{"formula": "CuPt-ordered GaAlAs2", "sg": "R3m", "case": "-0.75% biaxial strain in the (0001) plane", "xc": "r²SCAN", "volume [Å³ per atom]": 22.6}
{"formula": "Ag1 In3 La2", "sg": "P3m1, trigonal", "xc": "AM05", "density of states within about 0.2 eV of the Fermi level [states/eV per atom]": 0.334}
{"formula": "YTi2InC", "sg": "P4/mmm", "xc": "PET-OMat-S (machine-learned potential)", "volume [Å³ per atom]": 18.0}
{"formula": "ordered Mo₀.₅W₀.₅N", "sg": "P-6m2, hexagonal", "xc": "GGA-PBEsol", "volume [Å³ per atom]": 11.5}
{"formula": "ordered MgS₀.₂₅Se₀.₂₅Te₀.₅", "sg": "P3m1, trigonal", "xc": "r²SCAN", "volume [Å³ per atom]": 28.9}
{"formula": "C4 S6", "sg": "P2₁/c, monoclinic", "xc": "HSE06+D3(BJ)", "lowest optical phonon at the zone centre (negative if imaginary) [cm⁻¹]": 53.86}
{"formula": "Ag1 Pd1 Sn4", "sg": "P4/mmm, tetragonal", "xc": "rev-vdW-DF2", "density of states within about 0.4 eV of the Fermi level [states/eV per atom]": 0.499}
{"formula": "gamma-MoC", "case": "ε_biax = -2% in the (0001) plane", "xc": "r²SCAN", "density of states within about 0.2 eV of the Fermi level [states/eV per atom]": 0.190, "mean Fermi velocity [10⁵ m/s]": 5.838, "energy relative to the unstrained cell [meV/atom]": 21.55, "mean in-plane stress, positive in tension [GPa]": -17.50}
{"formula": "Al1 Co10 Ti1", "sg": "Imm2, orthorhombic", "xc": "GGA-PBEsol", "density of states within about 0.4 eV of the Fermi level [states/eV per atom]": 1.189, "spin polarisation near the Fermi level [%]": -41.44, "shear modulus (Hill average) [GPa]": 91.95, "Young's modulus (Hill average) [GPa]": 242.0, "highest zone-centre vibration of the computed cell [cm⁻¹]": 366.0, "largest spin moment on one atom [μB]": 1.325}
{"formula": "Ag1 Ga1 Ge1 Se4", "sg": "I-4, tetragonal", "case": "-1.2% [100] uniaxial strain", "xc": "PET-OMat-S (machine-learned potential)", "volume [Å³ per atom]": 26.3}
{"formula": "As1 Pd1 Ti1", "sg": "P-62m, hexagonal", "xc": "MS-PBEl", "calculated band gap [eV]": 0.00}
{"formula": "Cr2Ge2STe3", "sg": "R3m", "xc": "GGA-PBEsol", "density of states within about 0.2 eV of the Fermi level [states/eV per atom]": 0.295, "spin polarisation near the Fermi level [%]": 98.68, "largest spin moment on one atom [μB]": 3.684}
{"formula": "Cd1 O6 Pt1 Sn2", "sg": "Cmmm, orthorhombic", "case": "pressurized to 6 GPa", "xc": "OFR2", "density of states within about 0.2 eV of the Fermi level [states/eV per atom]": 0.067}
{"formula": "S2 Te5 Zn7", "sg": "R3m, rhombohedral", "xc": "PET-MAD-S 1.6 (machine-learned potential)", "energy of formation [eV per atom]": -0.66}
{"formula": "MgH4O2Br2", "sg": "C2/m", "xc": "HSE06+BSE", "binding energy of the lowest direct exciton [eV]": 0.749, "energy of the lowest bright exciton [eV]": 5.016, "refractive index at 589 nm with excitons": 1.772}
{"formula": "Ba1 Mg3 O5 Sr1", "sg": "Imm2, orthorhombic", "xc": "rigid-ion Morse (force field)", "volume [Å³ per atom]": 13.8}
{"formula": "In1 S1", "sg": "Fmm2, orthorhombic", "xc": "PBEsol+D3(BJ)", "volume [Å³ per atom]": 24.9, "expt.": "In1 S1 (Pnnm): volume 23.29 Å³/atom (diffraction)"}
{"formula": "Fr2 I6 K1 La1", "sg": "Fm-3m, cubic", "xc": "r²SCAN", "remark": "without LO-TO splitting", "top optical phonon [cm⁻¹]": 147}
{"formula": "Ba2Nb2O7", "sg": "C2/m", "case": "at 4 GPa", "xc": "GGA-PBEsol", "volume [Å³ per atom]": 16.3}
{"formula": "Au2MgSiO4", "sg": "C2/m", "xc": "optB88-vdW", "volume [Å³ per atom]": 11.5}
{"formula": "Au4 Lu1 Sn1", "sg": "P6/mmm, hexagonal", "xc": "HSE", "remark": "doubtful: the k-mesh, or the interpolation on it, may be too coarse", "density of states within about 0.2 eV of the Fermi level [states/eV per atom]": 0.320}
{"formula": "CsKZrF6", "sg": "P312", "xc": "rev-vdW-DF2", "volume [Å³ per atom]": 23.4}
{"formula": "LaZnSi", "sg": "I41md", "xc": "GGA-PBEsol", "elastic constant C33 [GPa]": 177.3, "elastic constant C44 [GPa]": 62.01, "Drude plasma energy (mean over directions) [eV]": 3.138, "Drude plasma energy (in the basal plane) [eV]": 3.182, "Drude plasma energy (along c) [eV]": 3.048, "resistivity times mean free path, ρλ (mean over directions) [10⁻¹⁶ Ω m²]": 16.86}
{"formula": "Rb2CaMgF6", "sg": "Fm-3m", "xc": "GGA-PBEsol", "volume [Å³ per atom]": 15.2}